Calculated properties

- Ni3PtO (Pm-3m): DFT-r2SCAN average atomic basin volume of nickel from Bader analysis 9.7 Å3, average atomic basin volume of platinum from Bader analysis 19.7 Å3, average atomic basin volume of oxygen from Bader analysis 7.5 Å3
- Nb2CoB2 (P4/mbm): DFT-r2SCAN absorption cross section per particle volume (C_abs/V) for a small sphere immersed in water, 400 to 700 nm 11 μm²/μm³, absorption cross section per particle volume (C_abs/V) for a small sphere immersed in water, 700 to 1350 nm 4.3 μm²/μm³
- Ag6Mn3Cl14 (P3): r2SCAN+U average volume per atom 24.1 Å3/atom
- La2NiGe3 (P6/mmm): DFT-r2SCAN EFG Vzz (Ni) 2.29 ×10²¹ V/m², Ni quadrupolar asymmetry parameter ηQ 0.00, Ni quadrupolar coupling magnitude 8.96 MHz, frequency of the uppermost Ni NQR line 4.48 MHz, EFG Vzz (Ge) 8.86 ×10²¹ V/m², Ge quadrupolar asymmetry parameter ηQ 0.47
- Tl2BaGeBr6 (P2_1/c): r2SCAN+rVV10 computed smallest direct gap 3.36 eV, computed band gap with SOC 3.04 eV
- Ni12CuSb3 (P4/mmm): DFT-r2SCAN maximum ρλ over the transport axes 51.3 ×10⁻¹⁶ Ω m², current spin polarization 30 %
- BaPt4Sb6 (C2/c): r2SCAN+rVV10 average volume per atom 24.5 Å3/atom
- BiSbAs (C2/m): r2SCAN+rVV10 EFG Vzz (Bi) -27.9 ×10²¹ V/m², Bi quadrupolar asymmetry parameter ηQ 0.45, Bi quadrupolar coupling magnitude 285 MHz, frequency of the uppermost Bi NQR line 46.6 MHz, EFG Vzz (Sb) 6.58 ×10²¹ V/m², Sb quadrupolar asymmetry parameter ηQ 0.97
- Rb2TiSb2 (Ibam): DFT-HSE06 computed smallest direct gap 0.69 eV, computed band gap with SOC 0.66 eV, computed spin-orbit-corrected direct band-gap energy 0.68 eV
- K2MgPuS4 (P2/m): DFT-r2SCAN spin splitting between the valence band edges 0.61 eV, conduction band edge splitting ΔEc between spin channels 1.37 eV
- Ba2PtAg3In4 (P-4m2): DFT-r2SCAN interband ε2 at 3 eV 4.4, interband ε2 at 5 eV 4.5
- LaPoCl (P4/nmm): r2SCAN+rVV10 formation energy from the elements -2.19 eV atom⁻¹
- FeCmTeO6 (P-31c): r2SCAN+U formation energy from the elements -2.11 eV atom⁻¹
- Sc3CuSn3 (C2/m): DFT-r2SCAN number of electrons in occupied 5p states per Sn atom 3.2, occupied Sn 5p band center relative to the Fermi level -2.84 eV
- A15 Mo: DFT-r2SCAN average volume per atom 15.9 Å3/atom [experiment: Mo (Im-3m): volume 15.57 Å³/atom (diffraction)]
- Sr3SeS2 (P-3m1): r2SCAN+rVV10 energy separation between the two highest valence bands 0.00 eV